Simulation summary

Compound; Space group; Case; Theory; Calculated electronic band gap [eV]; experimental value
ordered Zn0.5Cd0.5Sb2; Pc, monoclinic; -; DFT-r2SCAN; 0.85; -
ordered Mg0.2Cd0.4Zn0.4Se; Imm2, orthorhombic; -; DFT-HSE06; 2.09; -
Sr2P (strontium phosphide); I41/amd, tetragonal; -; DFT-PBEsol; 0.00; -
Cs2AgI; P4/mmm; -; GW (G0W0@r2SCAN); 2.24; -
intermetallic TiRuIrAl; F-43m, cubic; -; DFT-HSE06; 0.95; -
Sn3S4Se2; C2/m, monoclinic; -4.5% uniaxial deformation along [010], cell otherwise fixed; HSE12; 1.39; -
Zr4N3; Cmmm; -; DFT-HSE06; 0.00; -
K2ZnTe2 (potassium zinc telluride); Ibam, orthorhombic; -; vdW-DF2; 1.72; band gap 3.0 eV (powder, optical)
ScSbS3; R3c, rhombohedral; -; revPBE0; 3.04; -
La2PdZnAs2O2; P-4m2, tetragonal; +1.6% biaxial strain parallel to (110); DFT-HSE06; 0.00; -
ordered AlP0.6As0.4; I-4m2, tetragonal; -; DFT-HSE06; 2.15; -
antiperovskite La3CSn; -; -; LDA (VWN); 0.00; -
ordered NaScS1.5Te0.5; C2, monoclinic; in the Na2Al2S3Te lattice; TASK; 3.26; -
ordered In0.4Al0.6N; R3m, rhombohedral; -; DD-RSH-CAM; 2.51; -
Ga3AlN3Sb; Cm; -; DFT (LDA); 0.00; -
ordered Ba0.5Sr0.25Ca0.25O; P2/m, monoclinic; -; MS1; 2.88; -